Simulation summary

With r2SCAN meta-GGA, we obtain for MoGeO4 in Pmmm, #47 a D_calc of 6.168 g/cm³ and an average nearest-neighbor distance ⟨d_NN⟩ of 1.911 angstrom.

Calculations on ZnCoBa2O2S2 in P3m1, #156 ((0001) plane strained biaxially by +3.6%, remaining dimensions unchanged) with HSEsol yield a theoretical E_gap of 2.66 eV.

Calculations on BiCdSeS in R3m, #160 with DFT (PBEsol) yield a ΔH_f of -0.30 eV per atom.

Calculations on CuScP2Se6 in P-31c, #163 with HSE06+D3(BJ) yield a theoretical E_gap of 1.70 eV.

Calculations on Al4GaP4As in R3m, #160 (+2.4% [0001]/[11-20] shear strain) with r2SCAN meta-GGA yield a CBM effective mass of 0.34 m_e.

With HSE06+BSE, we obtain for Mg2BeSeTe2 in Imm2, #44 a 50th-percentile optical transition energy of 5.057 eV.

Calculations on Pb4SSe2Te in C2/m, #12 (+0.75% isotropic strain within the (001) plane) with DFT (PBEsol) (remark: doubtful) yield a CBM effective mass of 0.11 m_e.

With DFT (PBEsol), we obtain for Au3Ni4Co in Cmmm, #65 a ΔH_f of 0.12 eV per atom.

With PBEsol+DMFT, we obtain for MnMoO4 in P4/nbm (on the lattice of CaMoO4) a largest long-lived d-shell local moment in the paramagnetic state of 4.895 μ_B and a largest equal-time local magnetic moment of any d shell of 4.906 μ_B.

With DFT-LDA, we obtain for MnZnSi in P4/nmm, #129 (remark: not the ground state) a D(E) averaged from about 0.2 eV below to about 0.2 eV above E_F of 0.526 states/eV per atom, a DOS spin polarization near E_F of 12.07 % and a highest spin magnetic moment among all atomic sites of 1.672 μ_B.

Calculations on Sn5Se4Te in I4/mmm with WC (remark: doubtful: it includes the strain energy of another functional's geometry) yield a ΔH_f of -0.40 eV per atom.

Calculations on stannite Cu2CdSnS4 in I-42m (+1% uniaxial strain along [110]) with DFT (PBEsol) yield a volume per atom of 20.8 A^3/atom.

With DFT (PBEsol), we obtain for Al2ZnW in I4/mmm, #139 a volume per atom of 14.5 A^3/atom.

Calculations on PtNiCo8 in P3m1, #156 with PET-OMat-S (machine-learned potential) yield a volume per atom of 11.5 A^3/atom.

With r2SCAN meta-GGA, we obtain for AuBa in Pm-3m, #221 a D(E) averaged from about 0.2 eV below to about 0.2 eV above E_F of 0.801 states/eV per atom, a mean Fermi speed of 6.276 10⁵ m/s and a total-energy difference E − E_Pnma of 27.19 meV atom⁻¹.

With r2SCAN meta-GGA, we obtain for Ge2STe in Pmc21, #26 (remark: doubtful: it relaxed to a cell whose proportions differ from the given one's by over 8%) a theoretical smallest valence-to-conduction band gap at the same k-point of 1.232 eV.

With DFT (PBEsol), we obtain for TlFeO3 in R-3, #148 (remark: doubtful: it relaxed to a cell whose proportions differ from the given one's by over 8%) a volume per atom of 13.8 A^3/atom. Measurements on TlFeO3 (Pnma) find a volume of 11.28 Å³/atom (diffraction).

Calculations on PbAuSeF in P4/nmm, #129 with optB88-vdW yield a CBM effective mass of 0.36 m_e.

With HSE06 hybrid DFT, we obtain for Al3Pt5 in Pbam, #55 a ΔH_f of -1.10 eV per atom. Measurements on it find a formation enthalpy of -0.9121 eV/atom (quoted from the de Boer and Pretorius compilations).

With SCAN, we obtain for a sheet of Re2MoS6 a D(E) averaged from about 0.2 eV below to about 0.2 eV above E_F of 0.667 states/eV per atom.

With vdW-DF-cx, we obtain for Al2Ag3La in P6/mmm, #191 a ΔH_f of -0.27 eV per atom.

Calculations on GaZnMg in I4mm, #107 with HSE06 hybrid DFT yield a D(E) averaged from about 0.2 eV below to about 0.2 eV above E_F of 0.298 states/eV per atom.

Calculations on stannite Ag2ZnSiSe4 in I-42m (-0.5% biaxial strain in the (001) plane) with HSE06 hybrid DFT yield an ε_zz (z normal to the (001) plane) of 0.558 %.

Calculations on Sn3HfS4Se2Te2 in Cm, #8 (-2.4% isotropic strain within the (001) plane) with HSE06+D3(BJ) yield a D(E) averaged from about 0.4 eV below to about 0.4 eV above E_F of 0.148 states/eV per atom.